Simulation summary

| formula | space group | measured | theory | result |
|---|---|---|---|---|
| In(OH)3 (indium(III) hydroxide) | R-3 | - | BEEF-vdW | lattice constant a 11.582 Å; lattice constant c 7.007 Å |
| ZrI3 (zirconium triiodide) | Pmmn | a = 6.679, b = 12.594, c = 7.292 Å (293 K, diffraction, on the paper's own axes) | BEEF-vdW | lattice constant a 6.735 Å; lattice constant b 13.507 Å; lattice constant c 7.813 Å |
| CdSr2Ge2OS6 | P-42_1m | a = 9.592 Å (tetragonal) | PBE | lattice constant a 9.753 Å; lattice constant c 6.276 Å |
| TaTl3S4 | I-43m | a = 7.67 Å (diffraction) | B3LYP | lattice constant a 8.017 Å |
| K2PdSe10 | Pbam | - | revPBE+D3 | lattice constant a 8.097 Å; lattice constant b 16.157 Å; lattice constant c 10.900 Å |
| K2Si2O5 (potassium disilicate) | Cc | - | rev-vdW-DF2 | lattice constant a 16.337 Å; lattice constant b 11.296 Å; lattice constant c 9.951 Å; cell angle β 115.86 degrees |
| cubic hafnium(IV) nitride | I-43d | a = 6.701 Å (Th3P4 type) | optB86b-vdW | lattice constant a 6.685 Å |
| Cr3Si-type trimolybdenum silicide | - | a = 4.898 Å (A15) | PBE+D3 | lattice constant a 4.857 Å |